Crystal  Symmetry  System  Method  Remark  Result  experiment
CaCr2S4  P2/m  up-up-down spin configuration  rev-vdW-DF2+U+SOC  -  net spin moment 0.3 μB per atom  -
NaLaNiCuAs2  P-6m2  (0001) plane strained biaxially by +1.6%, remaining dimensions unchanged  PBEsol  -  DOS within ~0.4 eV of EF 0.561 states/eV per atom; E(ε) − E(0) 6.941 meV atom⁻¹; average in-plane stress (tensile positive) 3.332 GPa  -
Pb4CdS4Se  R3m  -  LDA  doubtful: it includes the strain energy of another functional's geometry  ΔHf -0.7 eV per atom  -
Cr2TeO6  P42/mnm  spins alternating (100) planes  r2SCAN  -  atomic volume 10 Å^3/atom  Cr2TeO6 (P42/mnm): volume 10.35 Å³/atom (diffraction)